Compound  Symmetry  System  experimental value  Functional  Result
trigonal CaCd$_2$Sb$_2$  P$\bar{3}$m1  (10$\bar{1}$1) surface plane  -  the study of adsorption in HSE06 (starting from r²SCAN's structures)  E$_{ads}$ of CO (HSE06) -0.35 eV
cubic ordered In$_{0.0625}$Ga$_{0.75}$Al$_{0.1875}$N  I$\bar{4}$3m  -  -  r²SCAN  elastic shear modulus 110 GPa; Young's modulus 278 GPa
tetragonal ZrIn  P4/mmm  (101) surface plane  -  RPBE  O adsorption energy (RPBE) -1.93 eV
rhombohedral SrSn$_3$Te$_4$  R$\bar{3}$m  (0001) surface plane  -  r²SCAN+rVV10  surface energy σ 0.40 J/m²
monoclinic Ba$_2$SrWO$_6$  C2/m  -  -  HSE06  calculated E$_g$^dir 4.45 eV
Ag2InAlTe4  I-4  -  -  G0W0 with spin-orbit coupling  calculated E$_{gap}$ 1.46 eV
cubic BaSrCaMoO$_6$  F$\bar{4}$3m  gap: HSE06  -  the Bethe-Salpeter equation (on r²SCAN's bands)  E$_b$^BSE (lowest singlet exciton) 1.029 eV; energy offset ΔE of the lowest optically bright exciton from the lowest singlet state 584 meV; offset above S$_1$ of the lowest singlet exciton that is not optically dark 584 meV; first bright exciton's total oscillator strength 1.35 per nm³; oscillator strength of the first bright exciton along its strongest polarization direction 1.3 per nm³; exciton singlet–triplet splitting 326.9 meV
monoclinic Ca$_2$V$_3$O$_8$  C2/m  -  -  HSE06  calculated E$_{gap}$ 2.42 eV
Cd2Si2AsP3  C2  -  -  r²SCANh  formation enthalpy -0.28 eV/atom
ScSbSe3  R3m  -  -  HSE06  calculated E$_g$^dir 1.11 eV; calculated electronic band gap E$_g$ with SOC included 0.86 eV
orthorhombic K$_2$Mg$_3$SiP$_4$  Ccce  no spin  -  HSE06  calculated E$_{gap}$ 2.39 eV
Mn3WO6  R3  -  -  r²SCAN+U  formation enthalpy -2.13 eV/atom
tetragonal ZrTaN  P4/nmm  -  -  r²SCAN  volumetric mass density 10.96 g/cm³; E$_{compound}$ − E$_{competing}$ phases 34 meV per atom; cohesive energy E$_c$ 7.39 eV/atom; electronic density of states at the Fermi level N(E$_F$) 0.44 per eV per atom
pyrochlore Sc2Si2O7  Fd-3m  -  -  HSE06  calculated E$_g$^dir 5.76 eV
trigonal ordered Ba$_{0.5}$Sr$_{0.5}$V$_2$N$_4$  P$\bar{3}$1m  -  -  r²SCAN  formation enthalpy -1.19 eV/atom
monoclinic Li$_{23}$TlNb$_8$O$_{32}$  Cm  -  -  HSE06  formation enthalpy -2.41 eV/atom
cubic SrTiO$_3$  -  -  formation enthalpy = -1672.4 kJ/mol (298 K)  r²SCAN+rVV10  formation enthalpy -3.54 eV/atom
cubic perovskite KTaO$_3$  -  -  volume = 12.69 Å³/atom (298 K, diffraction)  r²SCANh  volume per atom 12.6 Å^3/atom
TiGa4C4  P-3m1  -  -  GGA-PBEsol  volumetric mass density 5.95 g/cm³; E$_{compound}$ − E$_{competing}$ phases 446 meV per atom; electronic density of states at the Fermi level N(E$_F$) 0.15 per eV per atom
ullmannite-type IrSbSe  P2$_1$3  (100) surface plane  -  r²SCAN+rVV10  surface energy σ 1.45 J/m²
orthorhombic Ni$_8$ZnSi$_2$  Immm  (123) surface plane, no spin  -  r²SCAN  surface energy σ 2.02 J/m²
rhombohedral Sc$_2$O$_3$  R$\bar{3}$c  -  Sc2O3 (Ia-3): volume = 11.80 Å³/atom (diffraction)  HSE06  volume per atom 11.6 Å^3/atom
Cu4Ge  I4/m  interstitial H  -  r²SCAN  binding energy for single-H insertion -0.62 eV; relaxation volume of one H interstitial 4.1 Å³; net spin moment change of the simulation cell after inserting one hydrogen atom 0.00 μB
ScGe  Cmcm  (101) surface  -  r²SCAN  work function Φ 4.10 eV
Mg3NiRh2  Cmmm  (110) surface, no spin  -  r²SCAN  surface energy σ 1.75 J/m²
Bi7Ge8TaTe20  Cm  (11-2) surface  -  r²SCAN+rVV10  surface energy σ 0.38 J/m²
orthorhombic Lu$_2$FeC$_4$  Ibam  -  -  r²SCAN+rVV10  B$_0$ 168 GPa
trigonal Lu$_3$P$_2$S  P$\bar{3}$m1  -  -  r²SCAN  elastic shear modulus 71 GPa; Young's modulus 172 GPa
melonite (NiTe$_2$)  -  -  density = 7.575 g/cm³ (hexagonal, 300 K)  vdW-DF-cx  volumetric mass density 7.87 g/cm³; E$_{compound}$ − E$_{competing}$ phases -21 meV per atom; electronic density of states at the Fermi level N(E$_F$) 0.55 per eV per atom
HfTaNb  P4/nmm  -  -  r²SCAN  elastic shear modulus 37 GPa; Young's modulus 103 GPa
trigonal SrCa$_2$O$_3$  P$\bar{3}$m1  -  -  the study of doping limits (r²SCAN, against HSE06's band edges)  p-type dopability limit above the valence band edge 0.09 eV; n-type doping limit below the CBM 0.11 eV
orthorhombic Dy4PbTe3  Cmmm  -  -  r²SCAN  volumetric mass density 8.71 g/cm³; E$_{compound}$ − E$_{competing}$ phases 7 meV per atom; electronic density of states at the Fermi level N(E$_F$) 0.35 per eV per atom